Calculated properties

At the r²SCAN+SOC level, LaRhAs (I4<sub>1</sub>md) (-1.5% equibiaxial strain in (001)) shows an electronic DOS in a window of about ±0.2 eV centered on the Fermi energy of 0.502 states/eV per atom, a strain energy per atom of 3.526 meV atom⁻¹ and a direction-averaged in-plane stress σ<sub>ip</sub> (positive for tension) of -1.657 GPa.
According to r²SCAN, SnGe (P3m1) (+0.75% equibiaxial strain in (11-20)) has a lowest q = 0 optical phonon frequency ν<sub>opt</sub> (minus sign if imaginary) of 37.40 cm-1.
At the HSE03 level, sodium selenide (P-3m1) (remark: without LO-TO splitting) shows a highest-frequency Γ mode without LO–TO splitting of 185 cm-1.
At the r²SCAN+D3(BJ) level, tin sesquioxide (C2/m) shows a shortest O–X distance (X in the first shell) of 2.038 Å and a longest center-to-vertex distance in the O coordination polyhedron of 2.123 Å.
At the r²SCAN level, CsMgZnBO<sub>3</sub>Br<sub>2</sub> (R3) shows a ΔE<sub>f</sub> of -2.24 eV per atom.
According to GGA-PBEsol, Ba<sub>2</sub>CaMgZn<sub>2</sub>Se<sub>6</sub> (C2/m) has a transverse wave speed c<sub>T</sub> in a polycrystalline solid of 1.906 km/s and a Debye temperature Θ<sub>D</sub> from the average sound velocity of 214.6 K.
At the HSE12s level, TaNiSi (F-43m) (pressurized to 5 GPa) shows an electronic DOS in a window of about ±0.2 eV centered on the Fermi energy of 0.496 states/eV per atom and a mean Fermi speed of 5.255 10⁵ m/s.
According to GGA-PBEsol, Al<sub>3</sub>P<sub>2</sub>As (Imm2) has a calculated E<sub>g</sub>^dir of 1.445 eV.
At the rev-vdW-DF2 level, Hf<sub>2</sub>GeN (P6<sub>3</sub>/mmc) shows an average volume per atom of 15.1 A^3/atom.
At the r²SCAN level, Mg<sub>2</sub>TiGeSe<sub>6</sub> (R3) shows a density ρ of 4.728 g cm⁻³, an average nearest-neighbor distance of 2.557 Å, a lattice constant a of 6.579 Å, a length of lattice vector c of 18.08 Å and a mean bond length between the Ti site and its 6 nearest neighbours of 2.555 Å.
According to HSE, SrCu<sub>2</sub>O<sub>2</sub> (I4<sub>1</sub>/amd) (ε_[110] = -1.6%, uniaxial) has a calculated E<sub>g</sub>^dir of 3.076 eV. Experiment gives SrCu2O2 (I41/amd) a band gap of 3.2 eV (p-type).
At the LAK level, φ-AgIn<sub>2</sub> (I4/mcm) (-1% equibiaxial strain in (001)) shows an electronic DOS in a window of about ±0.2 eV centered on the Fermi energy of 0.364 states/eV per atom.
At the r²SCAN level, HfAuIn (F-43m) shows an orientationally averaged effective hole mass (harmonic average) of 0.512 m0.
At the PET-OMat-S (machine-learned potential) level, AuAgIn (P4/nmm) (remark: without LO-TO splitting) shows a highest-frequency Γ mode without LO–TO splitting of 135 cm-1.
At the PET-OMat-S (machine-learned potential) level, Nb<sub>2</sub>V<sub>2</sub>Au<sub>3</sub> (P3m1) (remark: not the ground state) shows a Debye temperature Θ<sub>D</sub> from the average sound velocity of 274.9 K.
At the r²SCAN+D3(BJ) level, Hf3SSe4Te (P3m1) (+0.5% uniaxial strain along [11-20]) shows a mean transverse normal strain of -0.090 %.
At the r²SCAN level, Ba<sub>2</sub>CuO<sub>3</sub> (Immm) shows an electronic DOS in a window of about ±0.2 eV centered on the Fermi energy of 0.114 states/eV per atom.
At the r²SCAN level, Ge<sub>3</sub>HfO<sub>8</sub> (P2/m) (remark: without LO-TO splitting) shows a highest-frequency Γ mode without LO–TO splitting of 843 cm-1.
At the RPA@r²SCAN level, SnHgS<sub>2</sub> (C2) (remark: doubtful: it includes the strain energy of another functional's geometry) shows a ΔE<sub>f</sub> of -0.32 eV per atom.
According to r²SCAN, Li<sub>2</sub>TlI<sub>3</sub> (P-4m2) (pressurized to 1 GPa) has a lattice constant a of 4.290 Å, a length of lattice vector c of 10.74 Å, a density ρ of 5.034 g cm⁻³, an average nearest-neighbor distance of 2.871 Å, a shortest I–X distance (X in the first shell) of 2.702 Å and a longest center-to-vertex distance in the I coordination polyhedron of 2.735 Å.
According to GGA-PBEsol, W<sub>5</sub>TaAl<sub>2</sub> (P-4m2) has a ΔE<sub>f</sub> of -0.11 eV per atom.
At the HSE level, GaAl3P3As (Amm2) shows a ΔE<sub>f</sub> of -0.65 eV per atom.
According to r²SCAN, Ba<sub>2</sub>TaO<sub>4</sub> (I4/mmm) has a lowest q = 0 optical phonon frequency ν<sub>opt</sub> (minus sign if imaginary) of 93.67 cm-1.
According to HSE, Pt<sub>2</sub>Cu<sub>3</sub> (C2/m) has an electronic DOS in a window of about ±0.2 eV centered on the Fermi energy of 0.323 states/eV per atom.
According to r²SCAN, D019 MoRh<sub>3</sub> has an average volume per atom of 14.0 A^3/atom. Experimentally, it has a volume of 14.02 Å³/atom (diffraction).
At the HSE level, Mg<sub>4</sub>NiRh (P2/m) shows an average volume per atom of 16.9 A^3/atom.
At the WC level, ZnZr<sub>2</sub>Ti (P4/mmm) shows an average volume per atom of 18.9 A^3/atom.
At the GGA-PBEsol level, Rb2AuCl (Fm-3m) shows a CBM effective mass of 0.51 m0.
At the GGA-PBEsol level, CsLiTeO<sub>4</sub> (F-43m) shows a lowest q = 0 optical phonon frequency ν<sub>opt</sub> (minus sign if imaginary) of -104.8 cm-1, a one-third of the trace of the high-frequency dielectric tensor of 2.504, an isotropically averaged refractive index n(λ → ∞) of 1.583 and a refractive index difference n<sub>e</sub> − n<sub>o</sub> of 0.000.
At the r²SCAN level, Li<sub>2</sub>TlAs (Fm-3m) shows a ΔE<sub>f</sub> of -0.48 eV per atom.
According to GGA-PBEsol, LaFeMnSi<sub>2</sub> (F222) has a net magnetization of 0.51 μB/atom.
At the GGA-PBEsol level, In<sub>2</sub>BP<sub>3</sub> (I-4m2) (ε_[001] = -3%, uniaxial) shows a strain energy per atom of 5.903 meV atom⁻¹ and a σ<sub>uniaxial</sub> (tensile > 0) of -2.976 GPa.